Computed values

compound  space group  system  experiment  functional  V/N [Å3/atom]
TaNbWSi6  P2  -  -  GGA-PBE  14.3
GaBN2  P3m1  +1.6% biaxial strain in the (0001) plane  -  MACE-MPA-0 (machine-learned potential)  8.8
In2GaAlO6  R3  (0001) in-plane biaxial strain of +2.4%  -  SevenNet-0 (machine-learned potential)  11.4
ScAu2  Fd-3m  -  -  DFT-LDA  18.5
SnSi5Ge6  C2  -  -  r²SCAN  22.4
α-Co  P6_3/mmc  -  volume 11.08 Å³/atom (diffraction)  MACE-MPA-0 (machine-learned potential)  10.9
Mg2SSe  P-4m2  +1.6% [001] uniaxial strain  -  PBE+D3(BJ)  24.0
MgZn3O4  P3m1  +2% biaxial strain in the (0001) plane  -  rigid-ion Morse (force field)  11.8
rocksalt GeSe  Fm-3m  -  GeSe (Pnma): volume 22.91 Å³/atom (diffraction)  r²SCAN  22.2
Sn2Sb2Te5  P-1  P-1 ordering, 50% unlike pairs  -  PET-MAD-S 1.6 (machine-learned potential)  34.3
Cu3AgBr4  P-43m  -  -  GGA-PBE  25.5
CsScMo2O8  P-3m1  -0.5% uniaxial strain along [1-100]  -  r²SCAN  19.8
ScNb2VB4  Pm  -  -  SevenNet-0 (machine-learned potential)  11.3
SnSiO4  P-42_1m  -  -  rigid-ion Morse (force field)  10.1
Ru5Ni3Ag2  Cmmm  -  -  GGA-PBE  13.7
CdZnO2  P3m1  (0001) in-plane biaxial strain of +1.5%  -  DFT-LDA  13.6